First-principles data

LAK predicts that SrLa2HfO6 (R-3) has a computed smallest direct gap of 4.924 eV.

hybrid DFT (HSE06) predicts that LuBiO4 (P21/c) has a computed smallest direct gap of 2.426 eV.

DD-PBE0 gives HfGe7N8O4 (Imm2) a computed smallest direct gap of 1.648 eV.

hybrid DFT (HSE06) gives TiSnPtS6 (P3m1) (under biaxial strain of +1.6% in the (0001) plane, other dimensions fixed) a computed smallest direct gap of 1.138 eV.

evGW0@r2SCAN predicts that KGaBr6 (P1) (fixed RbGaBr6 cell) has a computed smallest direct gap of 5.630 eV.

HSE06+D3 gives Hf2Zr2S7Se (P3m1) (uniaxial [0001] strain of -1%) a computed smallest direct gap of 1.858 eV, a hole mass (harmonic mean over directions) of 0.327 m_e, an energy relative to the unstrained cell of 0.276 meV/atom and a uniaxial stress, positive in tension of -0.254 GPa.

GLLB-SC gives BaCu2SiSe4 (I222) (uniaxial [100] strain of +1.6%, laterally clamped) a computed smallest direct gap of 2.354 eV. Measurements on unstrained BaCu2SiSe4 (P3221) find a band gap of 2.62 eV (powder).

hybrid DFT (HSE06) gives Cu2CdO4 (I41/a) (+3% biaxial strain in the (001) plane) a computed smallest direct gap of 1.786 eV, an energy relative to the unstrained cell of 8.607 meV/atom and a mean in-plane stress, positive in tension of 4.011 GPa.